Calculated properties

At the v2-sregTM level, CaCu4In (space group F-43m) (+1.5% uniaxial strain along [001]) shows a density of states within about 0.2 eV of the Fermi energy of 0.470 states/eV per atom.
At the r²SCAN+SOC level, FePtRe (space group P3m1, no. 156) (remark: not the ground state) shows a calculated electronic band gap of 0.00 eV.
At the r2SCAN level, BaAl2B2O7 (space group R32) shows an E<sub>form</sub> of -3.06 eV atom⁻¹.
According to PBEsol, As<sub>2</sub>Ga<sub>4</sub>NSb (space group I-4, no. 82) has a bulk modulus B of 79 GPa.
According to DD-r²SCANH, ZrSnS3Se (space group P3m1) has a calculated electronic band gap of 1.65 eV.
According to r2SCAN, Bi<sub>2</sub>Mn<sub>2</sub>Sr (space group I4/mmm, no. 139) (pressurized to 0.5 GPa) (remark: without LO-TO splitting) has a top zone-centre optical mode of 190 1/cm.
According to MACE-MPA-0 (machine-learned potential), BaCuSnSb (space group Cmcm) has an E<sub>form</sub> of -0.51 eV atom⁻¹.
According to B3PW91, InPOS3 (space group P1) (on the lattice of GaPOS3) has a calculated minimum direct energy gap of 4.136 eV.
According to MACE-MPA-0 (machine-learned potential), InNi<sub>6</sub>Sn (space group P-6m2, no. 187) has a bulk modulus B of 158 GPa.
According to r2SCAN, AlAs<sub>3</sub>GaIn (space group C222<sub>1</sub>, no. 20) has a softest optical mode frequency at q = 0 (negative if unstable) of 60.51 1/cm, a directionally averaged lattice thermal conductivity κ<sub>L</sub> at room temperature of 18.64 W m⁻¹ K⁻¹ and a Tr(κ<sub>L</sub>)/3 at room temperature with zero isotopic mass variance of 18.73 W m⁻¹ K⁻¹.
According to CAM-B3LYP, C4N6 (space group Cmce) (at 6 GPa) has a calculated electronic band gap of 5.98 eV.
According to r2SCAN, AlB4N5 (space group I-4m2) (-2.25% biaxial strain in the (001) plane, other dimensions held) (remark: without LO-TO splitting) has a top zone-centre optical mode of 1265 1/cm.
At the SevenNet-0+D3(BJ) (machine-learned potential) level, ordered HgSe<sub>0.6</sub>Te<sub>0.4</sub> (space group Imm2, no. 44) shows an E<sub>form</sub> of -0.15 eV atom⁻¹.
According to LDA, AuNb (space group P4/mmm, no. 123) has an E<sub>form</sub> of -0.17 eV atom⁻¹.
According to r²SCAN+SOC, B<sub>2</sub>Ru<sub>2</sub>Zn (space group P4/mbm, no. 127) has an E<sub>form</sub> of -0.19 eV atom⁻¹.
At the r²SCAN+rVV10 level, Lu<sub>4</sub>MgN<sub>2</sub>Ti<sub>2</sub>Zn (space group I4/mmm, no. 139) shows a density of states within about 0.2 eV of the Fermi energy of 0.745 states/eV per atom.
At the r2SCAN level, Li2HgI4 (space group I-42m) (at 0.5 GPa) (remark: doubtful: two programs disagree under PBEsol) shows an optical anisotropy Δn (n<sub>e</sub> − n<sub>o</sub>) of -0.003.
According to MACE-MPA-0 (machine-learned potential), ordered Ga<sub>0.2</sub>Al<sub>0.8</sub>Sb (space group I-4, no. 82) (remark: without LO-TO splitting) has a top zone-centre optical mode of 281 1/cm.
At the TASK level, rock-salt CaO (space group Fm-3m) shows a calculated electronic band gap of 5.26 eV. In the lab, it shows a band gap of 7.0 eV.
At the HSEsol level, FePdPtTa (space group I-4m2, no. 119) ((001) biaxial strain, ε = +2%) shows a calculated electronic band gap of 0.00 eV.
At the AM05 level, gold (space group R-3m, no. 166) shows a V/N of 17.0 Å3/atom. Experiment gives Au (Fm-3m) a volume of 16.88 Å³/atom (293 K, diffraction).
According to MACE-MPA-0 (machine-learned potential), NiSbV (space group F-43m, no. 216) (pressurized to 2.5 GPa) has a softest optical mode frequency at q = 0 (negative if unstable) of 151.5 1/cm.
According to MACE-MPA-0 (machine-learned potential), AuBa<sub>2</sub>P<sub>2</sub>Pd (space group P-6m2, no. 187) has a Hill-averaged shear modulus G<sub>H</sub> of 31.26 GPa, a VRH-averaged elastic modulus E of 80.70 GPa, an elastic stiffness coefficient c<sub>11</sub> of 123.0 GPa, an elastic stiffness coefficient c<sub>12</sub> of 52.23 GPa, an elastic stiffness coefficient c<sub>13</sub> of 38.47 GPa and an elastic stiffness coefficient c<sub>33</sub> of 87.12 GPa.
According to PBEsol, BeCdTe<sub>4</sub>Zn<sub>2</sub> (space group P-4m2, no. 115) has an elastic-constant Debye temperature T<sub>D</sub> of 220.5 K.
According to HSE06, ZnAl4Si (space group I41/amd) has a density of states within about 0.4 eV of the Fermi energy of 0.326 states/eV per atom.
At the PBEsol level, GeTi3C3Sn (space group Amm2) shows an E<sub>form</sub> of 0.29 eV atom⁻¹.
At the r2SCAN level, SSr<sub>3</sub>Te<sub>2</sub> (space group I4/mmm, no. 139) (remark: doubtful) shows an effective mass of electrons of 0.37 m_e.
According to r²SCAN+SOC, TiNb5Sb2 (space group P-4m2) has a V/N of 18.3 Å3/atom.
At the PET-OMAD-S (machine-learned potential) level, ordered Mg<sub>0.8</sub>Cd<sub>0.2</sub>Te (space group I-4m2, no. 119) shows a bulk modulus B of 39 GPa.
According to LDA, Ag2ZnSnTe4 (space group I-4) has an E<sub>form</sub> of -0.15 eV atom⁻¹.
According to r2SCAN, indium niobate (space group Pnc2, no. 30) ((001) biaxial strain, ε = +2.4%) has a softest optical mode frequency at q = 0 (negative if unstable) of 123.0 1/cm, a one-third of the trace of the high-frequency dielectric tensor of 4.921 and a polarization-averaged long-wavelength refractive index of 2.218.
According to PBEsol, ordered CdS<sub>0.6</sub>Te<sub>0.4</sub> (space group I-4m2, no. 119) has an E<sub>form</sub> of -0.51 eV atom⁻¹.